Computed values

With r2SCAN+D4, we obtain for Ge2SeSF4 in Imm2 a formation energy from the elements of -1.67 eV atom⁻¹.
Experimentally, SrI2 (Pbca) has a volume of 41.18 Å³/atom (diffraction). Calculations on SrI2 in Pbcn with r2SCAN+rVV10 yield a mean atomic volume of 46.2 A^3/atom.
With PBEsol, fully quasi-harmonic, we obtain for NbPS in Immm a mean linear thermal expansion coefficient at room temperature (full QHA, PBEsol) of 7.3 ppm/°C.
With r2SCAN+rVV10, we obtain for LaGeBr in P4/nmm a mean atomic volume of 26.3 A^3/atom.
With r2SCAN+rVV10, from the Fermi surface, we obtain for Sr2NbO4 in I4/mmm a directionally averaged Drude plasma energy of 2.98 eV.
Experiment gives CsCl (Pm-3m) a refractive index of 1.6523 (CsCl type, at 486 nm). Calculations on α-CsCl in Pm-3m with HSE06, on the structure from r2SCAN+rVV10, of the electrons alone, at long wavelengths yield a HSE06 birefringence of 0.000 and a n (HSE06) of 1.656.
Calculations on the calcium gold bismuth arsenide Ca3Au3BiAs2 in P-62m with DFT (r2SCAN) yield a formation energy from the elements of -0.87 eV atom⁻¹.
Calculations on α-HgCrO4 with the Bethe-Salpeter equation (on r2SCAN's bands) yield a lowest singlet exciton binding energy from the Bethe–Salpeter equation of 0.503 eV, an energy separation from S1 to the first bright excitonic state of 251 meV, an E(first non-dark singlet) − E(S1) of 0.000 meV, a total oscillator strength of the lowest bright exciton of 0.27 per nm³, a polarization-maximized oscillator strength of the lowest bright excitonic transition of 0.8 per nm³ and a ΔEST of 216.8 meV.
With r2SCAN, from the optical spectrum, we obtain for the thorium telluride ThTe4 in P4/nmm an intraband plasma energy ħω_p of 5.71 eV.
Calculations on intermetallic Mg2AuAl3 in P6_3/mmc with DFT (r2SCAN) yield a width of the photon-energy interval showing hyperbolic behaviour of 0.00 eV, a metric chroma (C*) of 1, a L* of 89, a colour coordinate a* of 0.00, a colour coordinate b* of 1 and a minimum principal-axis plasma energy ħω_p,min of 3.77 eV.
Calculations on HfNF in P2_1/c with an optimally tuned hybrid (PBE-based, with a spin-orbit correction) yield a computed direct–fundamental bandgap difference (optimally tuned hybrid functional) of 0.43 eV.
With DFT (r2SCAN), we obtain for the lithium copper beryllium germanide Li4CuBeGe2 in P-6m2 a formation energy from the elements of -0.29 eV atom⁻¹.
Calculations on MgAuP in F-43m with DFT (r2SCAN) yield a formation energy from the elements of -0.38 eV atom⁻¹.
With DFT (r2SCAN), we obtain for the lead niobium selenide PbNb5Se8 in C2/m a mean atomic volume of 21.1 A^3/atom.
Calculations on the strontium mercury germanide Sr5HgGe2 in I4/mcm with DFT-PBE yield a total magnetic moment per atom of 0.00 μ_B/atom.
In experiments on AgReO4 (I41/a), the formation enthalpy is -176 kcal/mol (298 K). Calculations on the silver rhenium oxide AgReO4 in Imma with DFT (r2SCAN) yield a formation energy from the elements of -1.36 eV atom⁻¹.